When Ba2CaSn3O9 (barium calcium tin oxide) (space group P4/mmm) is calculated with rigid-ion Morse (force field), the shear modulus (Hill average) is 90.04 GPa, the Young's modulus (Hill average) is 226.3 GPa, the elastic constant C11 is 277.1 GPa, the elastic constant C12 is 97.24 GPa, the elastic constant C13 is 92.20 GPa and the elastic constant C33 is 279.0 GPa.

Experiment gives GaN (P63mc) a shear modulus of 121 GPa (hexagonal, Voigt average of measured single-crystal stiffnesses), a Young's modulus of 294 GPa, a C11 of 390 GPa (single crystal, 300 K), a C12 of 145 GPa (wurtzite), a C13 of 106 GPa (single crystal, 300 K) and a C33 of 398 GPa (wurtzite, single crystal, bulk). When wurtzite GaN (space group P63mc) is calculated with MACE-MPA-0 (machine-learned potential), the shear modulus (Hill average) is 102.0 GPa, the Young's modulus (Hill average) is 251.1 GPa, the elastic constant C11 is 309.8 GPa, the elastic constant C12 is 102.9 GPa, the elastic constant C13 is 56.24 GPa and the elastic constant C33 is 346.5 GPa.

We ran MACE-MPA-0 (machine-learned potential) on SnGe2SiO8 (space group Pmmm) and found that its shear modulus (Hill average) is 122.8 GPa, its Young's modulus (Hill average) is 308.2 GPa, its Poisson's ratio (Hill average) is 0.255, its longitudinal speed of sound in a polycrystal is 8.023 km/s, its transverse speed of sound in a polycrystal is 4.603 km/s and its elastic Debye temperature is 706.0 K.

When C1 In2 N1 (space group R-3m) is calculated with MACE-MPA-0 (machine-learned potential), the shear modulus (Hill average) is 48.33 GPa, the Young's modulus (Hill average) is 126.3 GPa, the elastic constant C11 is 172.6 GPa, the elastic constant C12 is 75.87 GPa, the elastic constant C13 is 75.13 GPa and the elastic constant C33 is 181.4 GPa.

We ran SevenNet-0 (machine-learned potential) on As3 Ga3 In1 Sb1 (space group Amm2) and found that its shear modulus (Hill average) is 20.07 GPa, its Young's modulus (Hill average) is 52.81 GPa, its Poisson's ratio (Hill average) is 0.316, its Vickers hardness (empirical estimate) is 3.031 GPa, its longitudinal speed of sound in a polycrystal is 3.783 km/s and its transverse speed of sound in a polycrystal is 1.963 km/s.

We ran PET-OMat-S (machine-learned potential) on C2 Mo1 Si1 (space group P6_3mc) and found that its shear modulus (Hill average) is 74.16 GPa, its Young's modulus (Hill average) is 197.9 GPa, its elastic constant C11 is 301.2 GPa, its elastic constant C12 is 161.6 GPa, its elastic constant C13 is 114.2 GPa and its elastic constant C33 is 415.1 GPa.

In the lab, Mg (hcp, P63/mmc) shows a shear modulus of 16.5 GPa. In the lab, Mg (hexagonal, P63/mmc) shows a Young's modulus of 45 GPa. When dhcp Mg (space group P63/mmc) (started as P63/mmc) is calculated with PBEsol, the shear modulus (Hill average) is 18.93 GPa, the Young's modulus (Hill average) is 48.58 GPa, the elastic constant C11 is 62.86 GPa, the elastic constant C12 is 25.97 GPa, the elastic constant C13 is 22.04 GPa and the elastic constant C33 is 71.00 GPa.

We ran SevenNet-0 (machine-learned potential) on Ge1 Ir1 Ru1 Si1 (space group Pmn2_1) and found that its shear modulus (Hill average) is 46.92 GPa, its Young's modulus (Hill average) is 128.7 GPa, its Poisson's ratio (Hill average) is 0.372, its longitudinal speed of sound in a polycrystal is 4.544 km/s, its transverse speed of sound in a polycrystal is 2.052 km/s and its elastic Debye temperature is 281.4 K.

When Cl2 I1 Na1 O2 (space group Cmcm) is calculated with SevenNet-0 (machine-learned potential), the shear modulus (Hill average) is 5.95 GPa, the Young's modulus (Hill average) is 15.17 GPa, the Poisson's ratio (Hill average) is 0.274, the longitudinal speed of sound in a polycrystal is 2.532 km/s, the transverse speed of sound in a polycrystal is 1.413 km/s and the elastic Debye temperature is 163.6 K.

When BaCaNb2O6 (barium calcium niobium oxide) (space group P4/mmm) is calculated with SevenNet-0 (machine-learned potential), the shear modulus (Hill average) is 61.54 GPa, the Young's modulus (Hill average) is 164.9 GPa, the elastic constant C11 is 305.6 GPa, the elastic constant C12 is 105.8 GPa, the elastic constant C13 is 101.1 GPa and the elastic constant C33 is 314.2 GPa.

We ran PET-OMat-S (machine-learned potential) on TaMoO4 (tantalum molybdenum oxide) (space group P-42_1m) (remark: doubtful: it relaxed to a cell whose proportions differ from the given one's by over 8%) and found that its shear modulus (Hill average) is 86.40 GPa, its Young's modulus (Hill average) is 227.2 GPa, its elastic constant C11 is 261.4 GPa, its elastic constant C12 is 183.9 GPa, its elastic constant C13 is 146.9 GPa and its elastic constant C33 is 368.1 GPa.

We ran MACE-MPA-0 (machine-learned potential) on LiRu2CuO6 (lithium ruthenium copper oxide) (space group R32) and found that its shear modulus (Hill average) is 54.68 GPa, its Young's modulus (Hill average) is 149.0 GPa, its elastic constant C11 is 299.0 GPa, its elastic constant C12 is 174.2 GPa, its elastic constant C13 is 142.3 GPa and its elastic constant C33 is 187.5 GPa.

When the W-Ru-Al compound WRu2Al (space group Fm-3m) is calculated with SevenNet-l3i5 (machine-learned potential), the shear modulus (Hill average) is 50.66 GPa, the Young's modulus (Hill average) is 142.2 GPa, the elastic constant C11 is 273.2 GPa, the elastic constant C12 is 230.8 GPa, the elastic constant C44 is 89.53 GPa and the Poisson's ratio (Hill average) is 0.403.

When SiGe (space group P-6m2) is calculated with optB88-vdW, the shear modulus (Hill average) is 55.52 GPa, the Young's modulus (Hill average) is 132.4 GPa, the elastic constant C11 is 153.4 GPa, the elastic constant C12 is 37.94 GPa and the elastic constant C13 is 23.24 GPa.

When the Ru-Co-Ni compound Ru2CoNi (space group P-6m2) is calculated with PET-OMat-S (machine-learned potential), the shear modulus (Hill average) is 114.9 GPa, the Young's modulus (Hill average) is 296.1 GPa, the elastic constant C11 is 395.1 GPa, the elastic constant C12 is 157.4 GPa, the elastic constant C13 is 142.9 GPa and the elastic constant C33 is 422.2 GPa.

We ran PET-OMat-S (machine-learned potential) on C3 Mo1 Si2 (space group P3m1) and found that its shear modulus (Hill average) is 86.32 GPa, its Young's modulus (Hill average) is 227.8 GPa, its elastic constant C11 is 358.1 GPa, its elastic constant C12 is 126.4 GPa, its elastic constant C13 is 114.6 GPa and its elastic constant C33 is 472.3 GPa.

When ordered GaSe0.875S0.125 (space group P3m1) is calculated with SevenNet-0+D3(BJ) (machine-learned potential), the shear modulus (Hill average) is 14.54 GPa, the Young's modulus (Hill average) is 36.77 GPa, the elastic constant C11 is 73.20 GPa, the elastic constant C12 is 26.04 GPa, the elastic constant C13 is 7.14 GPa and the elastic constant C33 is 32.94 GPa.

We ran PET-OMat-S (machine-learned potential) on PdCu2AuSn2 (space group I4mm) and found that its shear modulus (Hill average) is 24.23 GPa, its Young's modulus (Hill average) is 66.91 GPa, its elastic constant C11 is 117.9 GPa, its elastic constant C12 is 78.27 GPa, its elastic constant C13 is 79.98 GPa and its elastic constant C33 is 127.9 GPa.

We ran SevenNet-0 (machine-learned potential) on C1 N1 Ti4 V2 (space group P-3m1) and found that its shear modulus (Hill average) is 46.86 GPa, its Young's modulus (Hill average) is 127.7 GPa, its elastic constant C11 is 241.3 GPa, its elastic constant C12 is 121.4 GPa, its elastic constant C13 is 101.0 GPa and its elastic constant C33 is 261.1 GPa.

When Ba1 H2 Te2 Ti1 (space group Pmm2) is calculated with PET-OMat-S (machine-learned potential), the shear modulus (Hill average) is 31.86 GPa and the Young's modulus (Hill average) is 79.82 GPa.

We ran MACE-MPA-0 (machine-learned potential) on Ta2NbC3 (tantalum niobium carbide) (space group Ima2) and found that its shear modulus (Hill average) is 56.62 GPa and its Young's modulus (Hill average) is 158.3 GPa.

When GdYTe2 (gadolinium yttrium telluride) (space group P-6m2) is calculated with SevenNet-l3i5 (machine-learned potential), the shear modulus (Hill average) is 24.65 GPa, the Young's modulus (Hill average) is 64.88 GPa, the elastic constant C11 is 74.71 GPa, the elastic constant C12 is 39.75 GPa, the elastic constant C13 is 50.49 GPa and the elastic constant C33 is 118.7 GPa.

Experimentally, PbSe (Fm-3m) has a shear modulus of 26.2 GPa (isotropic average of measured elastic constants), a Young's modulus of 64.3 GPa (polycrystal, resonant ultrasound spectroscopy), a C11 of 117.8 GPa (cubic, single crystal, 298 K), a C12 of 19 GPa (300 K), a C44 of 16.42 GPa (rock salt, 195.8 K) and a Poisson's ratio of 0.29 (300 K, from measured sound speeds, ultrasonic pulse-echo). We ran rSCAN on rock-salt lead(II) selenide and found that its shear modulus (Hill average) is 29.73 GPa, its Young's modulus (Hill average) is 74.81 GPa, its elastic constant C11 is 128.2 GPa, its elastic constant C12 is 13.26 GPa, its elastic constant C44 is 18.50 GPa and its Poisson's ratio (Hill average) is 0.258.

When ordered AlP0.75As0.25 (space group Pmm2) is calculated with LDA, the shear modulus (Hill average) is 45.47 GPa, the Young's modulus (Hill average) is 116.0 GPa, the Poisson's ratio (Hill average) is 0.275, the Vickers hardness (empirical estimate) is 6.865 GPa and the longitudinal speed of sound in a polycrystal is 7.281 km/s.

When Hg1 Mn3 S1 Te3 (space group P3m1) is calculated with PET-OMat-S (machine-learned potential), the shear modulus (Hill average) is 10.46 GPa, the Young's modulus (Hill average) is 28.46 GPa, the elastic constant C11 is 46.45 GPa, the elastic constant C12 is 24.77 GPa, the elastic constant C13 is 27.97 GPa and the elastic constant C33 is 51.63 GPa.

When the Mn-Fe-Ni compound MnFeNi2 (space group Pmmm) is calculated with PET-OMat-S (machine-learned potential) (remark: doubtful: it relaxed to a cell whose proportions differ from the given one's by over 8%), the shear modulus (Hill average) is 59.24 GPa and the Young's modulus (Hill average) is 153.8 GPa.

When Rb2InScSe4 (rubidium indium scandium selenide) (space group I-42m) is calculated with AM05, the shear modulus (Hill average) is 11.13 GPa, the Young's modulus (Hill average) is 28.09 GPa, the elastic constant C11 is 35.35 GPa, the elastic constant C12 is 7.30 GPa and the elastic constant C13 is 7.66 GPa.

When In2AlP3 (indium aluminum phosphide) (space group P3m1) is calculated with r2SCAN, the shear modulus (Hill average) is 39.17 GPa, the Young's modulus (Hill average) is 99.98 GPa, the elastic constant C11 is 133.9 GPa, the elastic constant C12 is 48.14 GPa and the elastic constant C13 is 40.01 GPa.

When SnSi5 (space group P3m1) is calculated with PET-OMat-S (machine-learned potential), the shear modulus (Hill average) is 47.48 GPa, the Young's modulus (Hill average) is 117.2 GPa, the elastic constant C11 is 141.9 GPa, the elastic constant C12 is 40.71 GPa, the elastic constant C13 is 35.33 GPa and the elastic constant C33 is 156.3 GPa.

Measurements on Sn3N4 (γ, spinel, Fd-3m) find a shear modulus of 64 GPa (nanoindentation). When β-tin(IV) nitride is calculated with PET-MAD-S 1.6 (machine-learned potential), the shear modulus (Hill average) is 33.69 GPa, the Young's modulus (Hill average) is 92.13 GPa, the elastic constant C11 is 150.4 GPa, the elastic constant C12 is 106.1 GPa, the elastic constant C13 is 71.14 GPa and the elastic constant C33 is 256.0 GPa.

We ran PET-OMat-S (machine-learned potential) on KSnF3 (space group Pm-3m) and found that its shear modulus (Hill average) is 14.23 GPa, its Young's modulus (Hill average) is 38.41 GPa, its elastic constant C11 is 84.15 GPa, its elastic constant C12 is 21.85 GPa, its elastic constant C44 is 7.89 GPa and its Poisson's ratio (Hill average) is 0.350.

When CdSnAs2 (I-42d) is measured, the Young's modulus is 75 GPa. When chalcopyrite cadmium tin arsenide is calculated with PBEsol, the shear modulus (Hill average) is 23.80 GPa, the Young's modulus (Hill average) is 62.38 GPa, the elastic constant C11 is 75.33 GPa, the elastic constant C12 is 44.94 GPa, the elastic constant C13 is 44.79 GPa and the elastic constant C33 is 74.25 GPa.